Calculated properties

[r2SCAN] YScAl2N4 [C2/m]: unit-cell edge length a = 10.20 Å, lattice constant b = 3.095 Å, length of lattice vector c = 5.494 Å, density = 4.733 g/cm3, mean NN distance = 2.110 Å, conventional-cell β = 99.26 °
[HSE06] In4Al3P6Sb [Cm], +1.5% shear strain between [001] and [010]: mean NN distance = 2.440 Å, shortest Al–X distance (X in the first shell) = 2.365 Å, d_max from Al to its first coordination shell = 2.609 Å
[TM] HgTe [F-43m], -1.5% uniaxial strain along [110], other dimensions held: calculated band gap = 0.00 eV; vs measured: unstrained HgTe (F-43m): band gap = 0 eV (a semimetal, at an unstated temperature)
[LAK] HfZrO2 [P321]: heat of formation = -2.87 eV per atom
[HSE06] Pb5S2Se3 [I4/mmm], -1.5% biaxial strain in the (001) plane: calculated band gap = 0.65 eV
[r2SCAN+SOC] LuRu3B2 [P6/mmm]: electronic DOS in a window of about ±0.2 eV centered on the Fermi energy = 0.597 states/eV per atom
[r2SCAN] Be2CdZnSe2S2 [C2]: volume per atom = 19.6 Å³/atom
[PBEsol] Ba6ZrSe2S6 [Fm-3m]: bulk elastic modulus = 43 GPa
[r2SCAN] Pb2GeSe2Te [P3m1]: min. optical phonon freq. at Γ (imag. as negative) = 37.37 cm^-1
[PBEsol] LaScO3 [P21/m]: effective mass of electrons = 0.74 m_0
[r2SCAN] MgCu4In [F-43m]: volume per atom = 14.2 Å³/atom
[r2SCAN+rVV10] Pd7Ir [Fm-3m]: volume per atom = 14.6 Å³/atom
[r2SCAN] SnGe6C [Cm]: density = 5.611 g/cm3, mean NN distance = 2.262 Å, unit-cell edge length a = 12.79 Å, lattice constant b = 3.884 Å, length of lattice vector c = 6.848 Å, conventional-cell β = 99.60 °
[r2SCAN] SrLuPt2Ga2 [P-3m1]: intrinsic resistivity at 300 K = 23.2 uOhm cm
[PBEsol] Li4AgCl5 [R3m], +1% uniaxial strain along [1-100]: E_strain = 0.114 meV atom⁻¹, stress along the uniaxial loading direction (positive for tension) = 0.174 GPa
[HSE06] CsNiH [Cmcm]: bulk elastic modulus = 18 GPa